{"formula": "Y₃NiAl₃TiO₁₂", "sg": "Ia3̄", "xc": "HSE06 hybrid DFT", "calculated least direct gap [eV]": 4.09}
{"formula": "Sc₄TcPt₁₁", "sg": "I4/mmm", "xc": "r2SCAN meta-GGA", "formation energy [eV per atom]": -1.01}
{"formula": "TlInSe₂", "sg": "R3̄m", "xc": "r²SCAN+rVV10", "net magnetic moment [μB per atom]": 0.00}
{"formula": "Ge₄V₂O₁₃", "sg": "C2", "case": "element: O", "xc": "r²SCAN+U", "energy of a vacancy of O in a face [eV]": 3.26}
{"formula": "YScCoRuGa2", "sg": "Pmc21", "xc": "r2SCAN meta-GGA", "largest atomic moment [μB]": 1.40, "magnetisation [T]": 0.00, "size of the spin polarisation at Fermi level [%]": 0.00, "lead of parallel spins over the best other order [meV per magnetic atom]": -30}
{"formula": "PbGaSbO₄", "sg": "P4₂/m", "xc": "a learned potential, on slabs that it relaxed and DFT didn't", "mean surface energy of the equilibrium shape, from slabs that a learned potential relaxed and DFT didn't [J/m²]": 0.67, "share of the equilibrium shape on its main form of face, from slabs that a learned potential relaxed and DFT didn't [%]": 46, "flatness of the equilibrium shape, from slabs that a learned potential relaxed and DFT didn't": 1, "elongation of the equilibrium shape, from slabs that a learned potential relaxed and DFT didn't": 1.03, "sphericity of the equilibrium shape, from slabs that a learned potential relaxed and DFT didn't": 0.94}
{"formula": "In₂SeS₂", "sg": "R3̄m", "xc": "HSE06 hybrid DFT", "calculated band gap [eV]": 1.24}
{"formula": "PaOBr₃", "sg": "C2/m", "xc": "r²SCAN+rVV10", "volume [Å³ per atom]": 28.8, "measured": "volume = 27.98 Å³/atom (diffraction)"}